MoCoNi₂ (I4/mmm, #139), (100)-oriented surface, 8.7-Å-thick slab
functional: WC
remark: doubtful: it includes the strain energy of another functional's geometry
specific surface energy: 3.1 J m-2

LaCu₂F₆ (C2/m, #12)
functional: DFT (PBEsol)
magnetic moment: 0.1 μ_B/atom

GdSF (gadolinium sulfofluoride) (P4/nmm, #129)
functional: hybrid DFT (HSE06)
calculated largest E_g near the Fermi energy: 1.909 eV
calculated energy gap between occupied and unoccupied states: 1.909 eV
largest atomic spin magnetic moment: 6.983 μB
expt.: band gap = 2.53 eV (optical absorption edge)

Pd2SeS3 (P21)
functional: rVV10
volume per atom: 20 Å3/atom